DFT results

crystal; symmetry; method; result; lab value
InAuZn2Te4; #121; HSE06; calculated smallest direct band-gap energy E_g,dir 1.07 eV; -
GaCs6Sb3; #194; HSE06+D3; "calculated smallest direct band-gap energy E_g,dir 0.29 eV; mass density 4.93 g cm⁻³; energy above the convex hull of competing phases 32 meV per atom"; -
Cd2AuInTe4; Pmn21; HSE06; calculated smallest direct band-gap energy E_g,dir 0.82 eV; -
ordered InAs0.2P0.8; #82; HSE06; calculated smallest direct band-gap energy E_g,dir 1.21 eV; -
GaAgSi2As2P2; #81; r2SCAN; calculated smallest direct band-gap energy E_g,dir 0.95 eV; -
IrRhAg2S4; #164; HSE06; "calculated smallest direct band-gap energy E_g,dir 2.07 eV; mass density 6.80 g cm⁻³; energy above the convex hull of competing phases 1 meV per atom"; -
WRb2O2F4; #40; HSE06; "calculated smallest direct band-gap energy E_g,dir 5.86 eV; calculated band gap with SOC 5.74 eV"; -
IrPSe; #198; HSE06; "calculated smallest direct band-gap energy E_g,dir 2.78 eV; mass density 10.30 g cm⁻³; energy above the convex hull of competing phases 16 meV per atom"; density = 10.3 g/cm³ (pyrite type, 298 K, ordered, X-ray density)
ZnAs2; I4122; HSE06; "calculated smallest direct band-gap energy E_g,dir 1.49 eV; calculated band gap with SOC 0.99 eV; mass density 5.50 g cm⁻³; energy above the convex hull of competing phases 74 meV per atom"; "ZnAs2 (P21/c): band gap = 0.92 eV, band gap = 1.05 eV (a direct gap, at an unstated temperature, from exciton absorption spectra); ZnAs2 (orthorhombic): density = 5.08 g/cm³"
BSBr; #19; r2SCAN+rVV10; calculated smallest direct band-gap energy E_g,dir 2.83 eV; -
Na3Al2V3O12; Ia-3d; HSE06; calculated smallest direct band-gap energy E_g,dir 4.93 eV; -
Sc2CdO4; #62; HSEsol; "calculated smallest direct band-gap energy E_g,dir 4.41 eV; mass density 5.57 g cm⁻³; energy above the convex hull of competing phases 70 meV per atom"; -